## TlMoCs2F6(1 1 0) slab (space group Fm-3m), 6.8 Å thick layer
DFT (PBE) results
E_vac − E_CBM: 1.77 eV

## ordered Ge0.5Si0.5O2(0 0 1) slab (space group P21), 14.0 Å thick layer
HSE06@PBE results
calculated direct band gap: 4.603 eV

## RuPt (space group P-6m2), neutral Pt vacancy, 36-atom cell
DFT (LDA) results
mean density of states in a window of roughly ±0.4 eV centred on EF: 1.396 states/eV per atom

## D0a AlCu3(1 0 0) slab, 8.3 Å thick layer
DFT (r2SCAN) results
specific surface energy: 1.50 J/m2

## CuAu-ordered Al0.5Ga0.5As (space group P-4m2)
PET-OMat-S+D3(BJ) (machine-learned potential) results
atomic volume: 22.9 Å^3/atom

## PbFCl-type BaFCl
DFT (r2SCAN) results
atomic volume: 23.3 Å^3/atom
experiment: volume 23.25 Å³/atom (diffraction)

## Ni3CoSi8 (space group Pmmm), neutral Ni-on-Si antisite defect (NiSi) (next to 4 Ni), 24-atom simulation cell, with respect to the elemental phases
PET-OMat-S (machine-learned potential) results
defect formation energy: -0.14 eV

## chalcopyrite CuGaSe2 (space group I-42d), Zn substituting for Ga, 1 in 8
DFT (PBEsol) results
substitutional energy: 0.23 eV

## ordered InAs0.6Sb0.4 (space group I-4m2)
DFT (PBEsol) results
Voigt–Reuss–Hill shear modulus: 23.20 GPa
Hill Young's modulus EH: 60.21 GPa
elastic stiffness constant C11: 85.59 GPa
elastic stiffness constant C12: 24.80 GPa
elastic stiffness constant C13: 39.40 GPa
elastic stiffness constant C33: 68.57 GPa

## WCoP(0 1 0) slab (space group Pnma), 7.5 Å thick layer
DFT (PBE) results
specific surface energy: 2.50 J/m2

## NbTa2Sb (space group Ama2)
DFT (r2SCAN) results
D_calc: 13.04 g/cc
average nearest-neighbour interatomic distance: 2.713 Å
lattice constant a: 5.284 Å
lattice constant b: 7.456 Å
cell length c: 7.456 Å
mean bond length at the Nb site for 14-fold coordination: 3.067 Å

## rhombohedral diantimony triselenide, atomically thin sheet, number of layers: 2
revPBE results
calculated direct band gap: 0.360 eV
experiment: bulk Sb2Se3 (Pnma): smallest direct gap 1.22 eV

## WVZrC2(11-20) slab (space group R3m), 7.7 Å thick layer
DFT (r2SCAN) results
remark: doubtful: it includes the strain energy of another functional's geometry
specific surface energy: 2.94 J/m2

## ordered Ge0.25Si0.75(1 0 0) slab (space group C2/m), H-terminated 12.6 Å slab
DFT (PBEsol) results
ionisation energy: 4.62 eV

## PbF2 (plumbous fluoride), (001)-oriented slab, around 8 angstroms thick, outermost lead swapped out for tin
DFT (PBEsol) results
ionisation energy: 6.38 eV

## In2CS (space group P3m1), N at the C position (NC), site fraction 1/9
DFT (PBEsol) results
calculated occupied-unoccupied gap: 0.000 eV

## MnZrSr2O6 (space group P4/mmm)
PW91 results
remark: not the ground state
largest atomic spin magnetic moment: 2.747 Bohr magnetons

## Cu2Th (space group P6/mmm), neutral missing Th atom (VTh), 36-atom supercell
DFT (PBEsol) results
mean density of states in a window of roughly ±0.4 eV centred on EF: 0.716 states/eV per atom

## B1 lithium chloride(0 0 1) slab, 10.1 Å thick layer
DFT (PBEsol) results
specific surface energy: 0.17 J/m2

## TaSiC2 (space group P-4m2), P at the C position (PC), site fraction 1/16
DFT (LDA) results
remark: doubtful: it includes the strain energy of another functional's geometry
substitutional energy: -0.36 eV

## MoW2S3Se3 (space group Cm), atomically thin sheet, 1 layer thick
SevenNet-0+D3(BJ) (machine-learned potential) results
ΔEf: -0.75 eV per atom

## ordered ZnS0.6Te0.4(1 0 0) slab (space group C2), 17.8 Å thick layer
DFT (r2SCAN) results
ionisation energy: 5.67 eV

## rutile CrO2 (space group P42/mnm), (100) surface, 8.8 Å film
MACE-MPA-0 (machine-learned potential) results
specific surface energy: 0.87 J/m2

## GaAlNAs (space group P3m1)
DFT (PBEsol) results
lattice constant a: 3.520 Å
cell length c: 5.985 Å

## smithsonite (zinc(II) carbonate)
DFT (PBEsol) results
orientationally averaged effective hole mass (harmonic average): 1.658 mₑ
highest phonon frequency at q = 0 for the cell used in the calculation: 1404 1/cm

## Ga4SbAs3 (space group P-43m)
DFT (LDA) results
atomic volume: 23.6 Å^3/atom

## ordered In0.5Ga0.5P0.5Sb0.5(11-20) slab (space group R3m), 8.6 Å thick layer
DFT (PBEsol) results
ionisation energy: 4.74 eV

## CuAl(10-10) slab (space group R-3m), 6.4 Å thick layer
DFT (LDA) results
mean density of states in a window of roughly ±0.2 eV centred on EF: 0.322 states/eV per atom

## Ga8GeAs7 (space group P-4m2), two solute atoms far from each other
SevenNet-0 (machine-learned potential) results
pair association energy (negative favors association): 0.024 eV

## La4N3HF2 (space group Pm)
DFT (PBEsol) results
remark: doubtful
orientationally averaged effective hole mass (harmonic average): 1.169 mₑ

## galaxite (manganese(II) aluminate)
hybrid DFT (HSE06) results
calculated largest gap near EF: 4.634 eV
calculated occupied-unoccupied gap: 4.634 eV
largest atomic spin magnetic moment: 4.506 Bohr magnetons
experiment: ordered moment 3.58 μB (spinel, for Mn, 4.2 K, tetrahedral site, inversion 0.042, not corrected for inversion, neutron diffraction)

## ordered Al0.5Ga0.5Se0.5S0.5, atomically thin sheet
hybrid DFT (HSE06) results
calculated bandgap: 2.95 eV